compound; space group; system; functional; remark; result; measured
rhombohedral boron monoselenide (BSe); R-3m; (0001) in-plane biaxial strain of +2%, no out-of-plane cell relaxation; rev-vdW-DF2; -; "E(ε) − E(0) 10.44 meV per atom; average in-plane normal stress (+ tensile, − compressive) 4.946 GPa"; -
monoclinic ordered Hf0.5Zr0.5SnO4; C2; -; r²SCAN; -; "average distance from Zr to its 8 nearest neighbors 2.236 Å; average distance from Hf to its 8 nearest neighbors 2.225 Å"; -
rhombohedral ordered ZnS0.2Se0.8; R3m; (11-20) in-plane biaxial strain of +2.4%, no out-of-plane cell relaxation; PBEsol; -; "average nearest-neighbor distance 2.434 Å; min. S–1NN distance 2.361 Å; longest S–neighbour distance in the first coordination sphere 2.431 Å"; -
rhombohedral AgNa2BiBr6; R3; -; TASK; -; calculated minimum direct band gap 3.709 eV; -
SiC; Cmmm; at 9 GPa; PBEsol+D3(BJ); "doubtful: the k-mesh, or the interpolation on it, may be too coarse; without LO-TO splitting"; highest phonon wavenumber at q = 0 (without LO–TO splitting) 1462 cm⁻¹; SiC (3-layer polytype, F-43m) at ambient pressure: highest zone-centre phonon = 795 cm⁻¹ (Raman)
ScSnN; P-6m2; -; r²SCAN; -; calculated Eg 0.00 eV; -
B1 zinc oxide; -; -; LDA; -; average volume per atom 9.3 Å³ per atom; ZnO (P63mc): volume = 11.90 Å³/atom (293 K, diffraction)
trigonal TiNb2Si2C5; P3m1; in the ZrNb2Si2C5 lattice; r2SCAN+D3(BJ)-ATM; -; DOS within ~0.2 eV of EF 0.368 states/eV per atom; -
monoclinic Sr6Te2S3Se; C2; -; r²SCAN; -; average volume per atom 31.4 Å³ per atom; -
tetragonal LaRuSn3; I4mm; -; PBEsol; without LO-TO splitting; highest phonon wavenumber at q = 0 (without LO–TO splitting) 254 cm⁻¹; -
rhombohedral ordered Hg0.4Mg0.6S; R3m; -; PET-OMat-S (machine-learned potential); -; average volume per atom 24.6 Å³ per atom; -
tetragonal CoPt4Ni; P4/mmm; -; PBEsol; -; "DOS within ~0.2 eV of EF 1.206 states/eV per atom; spin polarization near EF -44.68 %; shear modulus (VRH average) 109.5 GPa; Hill-averaged Young's modulus 288.6 GPa; elastic stiffness c11 471.0 GPa; elastic stiffness c12 141.4 GPa"; -
tetragonal Ni2Sn; P4/nmm; -; MACE-MPA-0 (machine-learned potential); -; "shear modulus (VRH average) 29.22 GPa; Hill-averaged Young's modulus 81.57 GPa; elastic stiffness c11 161.8 GPa; elastic stiffness c12 104.9 GPa; elastic stiffness c13 104.9 GPa; elastic stiffness c33 236.7 GPa"; -
BeZn3Te4; P-43m; +0.75% biaxial strain in the (111) plane; SevenNet-l3i5 (machine-learned potential); -; average volume per atom 28.3 Å³ per atom; -
monoclinic LiTl4Br3I2; C2/m; -; rev-vdW-DF2; -; harmonic mean of the directional hole effective masses 0.562 m_e; -
NbRuPtAl; I-4m2; -; SevenNet-l3i5 (machine-learned potential); without LO-TO splitting; highest phonon wavenumber at q = 0 (without LO–TO splitting) 267 cm⁻¹; -
trigonal ordered Sn0.5Ge1.5C; P3m1; at p = 7.5 GPa; r²SCAN; -; (V − V0)/V0 -6.181 %; -
tetragonal Al3Au4Zn; P4/mmm; -; PET-MAD-S 1.6 (machine-learned potential); -; lowest ω_opt(Γ) (< 0 if imaginary) 23.47 cm⁻¹; -
hexagonal Hf2NS; P63/mmc; -; LDA; doubtful: it includes the strain energy of another functional's geometry; formation enthalpy -2.03 eV/atom; -
Pt3Cd; Pm-3m; -; r2SCAN+rVV10; -; "DOS within ~0.2 eV of EF 0.882 states/eV per atom; mean Fermi velocity ⟨vF⟩ 4.512 10⁵ m/s"; -
Heusler MnCo2Ti; Fm-3m; -; r²SCAN; doubtful; lowest ω_opt(Γ) (< 0 if imaginary) 229.1 cm⁻¹; -
orthorhombic RbO2Cl; Cmcm; -; PBEsol+D3(BJ); -; static relative permittivity 6.8; -
TiVW2; Cmmm; -; PBEsol; -; bulk elastic modulus 232 GPa; -
tetragonal Ni3Ga2In; P4/mmm; -; PBEsol; -; average volume per atom 12.9 Å³ per atom; -
tetragonal TiPdRhGa; I-4m2; -; PBEsol; -; "(ρλ)_avg over directions 43.48 10⁻¹⁶ Ω m²; in-plane ρλ product 69.38 10⁻¹⁶ Ω m²; out-of-plane (c-axis) ρλ product 24.90 10⁻¹⁶ Ω m²; Poisson's ratio νH in the Hill approximation 0.346"; -
orthorhombic YTiNO2; I212121; -; HSE06; -; formation enthalpy -2.88 eV/atom; -
monoclinic SbTe2; C2/m; -; SevenNet-0+D3(BJ) (machine-learned potential); without LO-TO splitting; highest phonon wavenumber at q = 0 (without LO–TO splitting) 142 cm⁻¹; -
tetragonal AuCu6Zn; P4/mmm; -; HSE06; doubtful: it includes the strain energy of another functional's geometry; formation enthalpy -0.06 eV/atom; -
tetragonal AuInAg2; P4mm; in the AuInSn2 lattice; PBEsol; -; DOS within ~0.2 eV of EF 0.361 states/eV per atom; -
rhombohedral AgCuF6; R-3; (11-20)-plane biaxial strain: +2.4%; AM05; doubtful: a missing or small moment may come from starting with too little spin, or none; total magnetic moment per atom 0.00 Bohr magnetons per atom; -
cubic ordered Ca3In0.5Ga0.5O; Fm-3m; -; PBEsol; -; bulk elastic modulus 55 GPa; -
Ru2NiGa3; P4/mmm; -; OFR2; -; DOS within ~0.4 eV of EF 0.592 states/eV per atom; -